First-principles data

| Formula | Symmetry | System | Functional | Average volume per atom [A^3/atom] | expt. |
|---|---|---|---|---|---|
| NbNi4Al5 | P4/mmm | - | LDA | 12 | - |
| Ga2Al2N3P | Cmm2 | (001) in-plane biaxial strain of +1% | PET-MAD-S 1.6 (machine-learned potential) | 13 | - |
| ordered KC2N2I0.5Br0.5 | C2/m | - | r2SCAN | 25 | - |
| Sr2PbO4-type Cd2SnO4 | - | - | HISS | 12 | volume = 12.51 Å³/atom (diffraction) |
| cubic spinel ZnGa2O4 | - | - | WC | 10 | - |
| MoB2 | Pmmn | - | LDA | 9 | MoB2 (P6/mmm): volume = 8.27 Å³/atom (diffraction) |
| Na2AlGaSe4 | I-42m | - | PBEsol | 22 | - |
| Cu2SiTe2S | Cm | - | BEEF-vdW | 24 | - |
| In2SnS | I-42d | (001) in-plane biaxial strain of +0.75% | PET-OMat-S (machine-learned potential) | 33 | - |
| Ti3ZnAlIn | I4/mmm | - | SevenNet-l3i5 (machine-learned potential) | 17 | - |
| LiScTe2 | P-3m1 | - | AM05 | 25 | - |
| AgSc2Au | Fm-3m | - | PBEsol | 19 | - |
| ordered Cd0.4Hg0.6S | R3m | - | PBEsol | 25 | - |
| Co2Zn2Si | P-3m1 | - | MS2 | 13 | - |
| In2Al2As3Bi | Amm2 | - | LDA | 27 | - |
| Zr3S3Se2Te | Cm | (001) in-plane biaxial strain of +1.5% | rVV10 | 26 | - |
| Zr4NiGa | I422 | - | r2SCAN | 19 | - |
| BNbO4 | I-4 | - | SCAN | 18 | BNbO4 (I41/amd): volume = 8.81 Å³/atom (diffraction) |
| ordered ScSi0.5Ge0.5Se3 | R3 | - | LDA | 23 | - |
| ordered PbGe0.4Si0.6 | R3m | - | PET-OMAD-S (machine-learned potential) | 28 | - |
| ordered In0.4Ga0.4Al0.2P | Imm2 | - | GFN1-xTB (tight binding) | 23 | - |
| MgHfIrTl | F-43m | - | PBEsol+D3(BJ)-ATM | 17 | - |
| MgLaSn2 | P4/mmm | - | optPBE-vdW | 28 | - |
| MnP-type NiGe | - | - | PET-OMAD-S (machine-learned potential) | 13 | volume = 13.40 Å³/atom (diffraction) |
| Zn3Ag | P-6m2 | - | PBEsol | 15 | - |
| WMoSn | I4/mmm | under 1.5 GPa pressure | OFR2 | 18 | - |
| InSBr | Pmn21 | - | MACE-MPA-0+D3(BJ) (machine-learned potential) | 30 | - |
| NaClF | I4/mmm | - | PBEsol | 17 | - |
| ordered HgTe0.75Se0.25 | P-43m | - | PET-OMat-S (machine-learned potential) | 35 | - |
| HgGaAlTe3Se | P1 | - | SevenNet-l3i5+D3(BJ) (machine-learned potential) | 30 | - |
| MnCo2Ge | Fm-3m | - | PET-OMat-S (machine-learned potential) | 12 | - |
| ordered BeSnP1.5As0.5 | C2 | (001) in-plane biaxial strain of +1.2% | r2SCAN | 21 | - |